Simulation summary

compound  space group  system  experiment  method  volume [A^3/atom]
LiCrMoCl7  Pc, monoclinic  -  -  r2SCAN  27.3
Cr3B4  Immm, orthorhombic  non-spin-polarized  Cr3B4 (Immm): volume = 8.20 Å³/atom (diffraction)  r2SCAN  7.8
SbAsBr5F3  Cm, monoclinic  -  -  r²SCAN+D4  29.1
Tl2Hg3Te4  C2/c, monoclinic  -  volume = 31.42 Å³/atom (293 K, diffraction)  r2SCAN  34.4
CrBeSi  Fdd2, orthorhombic  non-spin-polarized  -  r2SCAN  10.6
CsLiHgCl4  I222, orthorhombic  -  -  HSEsol  32.2
CsCoBr3  P63/mmc, hexagonal  -  -  r²SCAN+rVV10  30.1
AuCu3-type YIn3  Pm-3m, cubic  -  volume = 24.33 Å³/atom (diffraction)  r2SCAN  24.6
half-Heusler ScNiBi  F-43m  -  -  PBE  20.4
V3PTe3  P63/m  -  -  r2SCAN  23.4
CuMg3O4  I4/mcm, tetragonal  -  -  r2SCAN  9.3
FeCo  P4/nmm, tetragonal  -  FeCo (Pm-3m): volume = 11.66 Å³/atom (diffraction)  r2SCAN  11.4
Ca2Au3Al  P63/mmc  -  -  PBE  21.2
Ni3UO6  R-3, rhombohedral  -  -  r²SCAN+rVV10  11.3
Ta5Zn18  I4mm, tetragonal  -  -  r2SCAN  14.9
RbGd2CuSe4  Cmcm, orthorhombic  -  volume = 26.63 Å³/atom (diffraction)  PBE  27.4